GaP (R-3m), neutral P-on-Ga antisite, under +0.75% of biaxial strain in the (0001) plane, 28-atom cell by PBE0@PBE (remark: doubtful) -> calculated widest gap near the Fermi level 0.916 eV; vs experiment: undoped GaP (phase not stated): band gap 2.35 eV (indirect (X valley), Varshni Eg at 0 K)
Ga$_{3}$AsP$_{2}$O$_{12}$ (C2) by r2SCAN (remark: doubtful) -> hole mass (harmonic mean over directions) 3.558 m_e
Sn$_{2}$GeSi (P3m1) by rev-vdW-DF2 -> density of states within about 0.4 eV of the Fermi level 0.148 states/eV per atom
titanium dioxide (P3$_{1}$21) by LDA -> highest zone-centre vibration of the computed cell 1009 cm⁻¹
AsSbSTe$_{2}$ (C2/m) by PBE -> calculated band gap 0.5 eV
Co$_{2}$NiSi$_{6}$ (P$\bar{3}$m1), Al$_\text{Co}$ center, 25% Al by PW91 -> density of states within about 0.4 eV of the Fermi level 0.247 states/eV per atom
CsBrF6 (R-3), (11-20) surface, 8.0 Å film by PET-MAD-S 1.6 (machine-learned potential) -> surface energy 0.1 J/m2
CaTaFe$_{4}$ (F$\bar{4}$3m), neutral V$_\text{Ca}$ center, 24-atom cell by PBEsol -> mean outward shift of the defect site's first shell of neighbours -0.102 Å, largest shift of a host atom 0.263 Å
Ge3N4 (P31c), neutral N vacancy (site 4 of 4), 28-atom cell by PBE (remark: doubtful: the moment doesn't fit the electron count, so bands are partly filled on this k-mesh) -> calculated widest gap near the Fermi level 1.332 eV, calculated gap between filled and empty levels 0.000 eV
cubic rhenium trioxide (Pm$\bar{3}$m), N$_\text{O}$ center, 1 in 24 by PBEsol (remark: doubtful) -> density of states within about 0.4 eV of the Fermi level 0.219 states/eV per atom
MoReS$_{4}$ (C2/m), atomically thin sheet, 1 layer by LDA -> density of states within about 0.2 eV of the Fermi level 0.474 states/eV per atom
diamond cubic silicon (110) surface, 7.7 Å film, hydrogen-capped by HSE06 -> calculated band gap 1.9 eV; vs experiment: bulk Si (diamond, Fd-3m): band gap 1.11 eV (298 K)
In2CTe (R3m), (11-20) surface, 3.9 Å film by PBEsol -> mean distance to the nearest neighbour 2.285 Å, distance between the film's outermost nuclei 2.658 Å, shortest distance between two atoms 2.103 Å
cesium hexafluorohafnate (P$\bar{3}$m1) by r2SCAN -> calculated band gap 8.1 eV
B2 ruthenium aluminide by revPBE (remark: doubtful: it includes the strain energy of another functional's geometry) -> formation energy -0.6 eV/atom; vs experiment: formation enthalpy -109 kJ/mol (calorimetry)
double perovskite strontium nickel molybdate (I4/m), Cu$_\text{Ni}$ center, 1 in 4 by r2SCAN (remark: doubtful: it includes the strain energy of another functional's geometry) -> substitution energy 1.5 eV
aluminum arsenide, thin film exposing the (110) face, about 14 Å thick by revPBE+D3 -> ionization energy 5.1 eV
FeVO4 (Cmcm), Mo substituting for V, 1 in 6 by vdW-DF-cx (remark: not the ground state; doubtful: it includes the strain energy of another functional's geometry) -> substitution energy 1.0 eV
Pb$_{2}$SnS$_{2}$Se (11$\bar{2}$0) surface (P3m1), 4.3 Å film by WC (remark: doubtful: it includes the strain energy of another functional's geometry) -> surface energy 0.3 J/m2
HZO (110) surface (I4$_{1}$/a), 5.4 Å film by HSE06@PBE -> calculated band gap 4.8 eV
chalcopyrite zinc germanium phosphide (110) surface, 3.8 Å film by PBE0@PBE -> calculated smallest direct gap 2.819 eV; vs experiment: bulk ZnGeP2 (I-42d): smallest direct gap 2.39 eV (300 K, reflectance spectra)
Be2PI (R3m), sheet, 2 layers by HSE06 -> calculated smallest direct gap 2.328 eV
vacancy-ordered double perovskite cesium tin(IV) iodide (111) surface, 13.3 Å film by r2SCAN -> calculated smallest direct gap 0.570 eV
NiTeSe (11$\bar{2}$0) surface (P3m1), 7.4 Å film by r²SCAN+rVV10 -> density of states within about 0.2 eV of the Fermi level 0.617 states/eV per atom
FeCu (P4/mmm) by PBE -> lowest optical phonon at the zone centre (negative if imaginary) 199.7 cm⁻¹
RuCo$_{2}$PtAl$_{4}$ (Cmmm), under -1.5% of biaxial strain in the (001) plane ({100} on the underlying tetragonal axes) by PBEsol -> density of states within about 0.4 eV of the Fermi level 0.335 states/eV per atom
InGa$_{2}$Al$_{3}$As$_{2}$P$_{4}$ (P1) by r2SCAN -> hole mass (harmonic mean over directions) 0.256 m_e
zinc-blende SiGe (110) surface, 3.9 Å film, hydrogen-capped by PBE -> calculated smallest direct gap 2.158 eV
In$_{2}$Al$_{2}$SiO$_{8}$ (C2/m) by PBE -> formation energy -2.2 eV/atom
TiZr, thin film exposing the (100) face, about 8 Å thick ({11-20} on the underlying hexagonal axes), with Nb for the outermost Ti by PBEsol -> density of states within about 0.2 eV of the Fermi level 1.360 states/eV per atom
TaNbP$_{2}$ (010) surface (Imm2), 10.0 Å film by r2SCAN -> work function 4.7 eV
Pb$_{2}$SSe (100) surface (P4/nmm), 8.6 Å film by PBEsol -> electron affinity 3.5 eV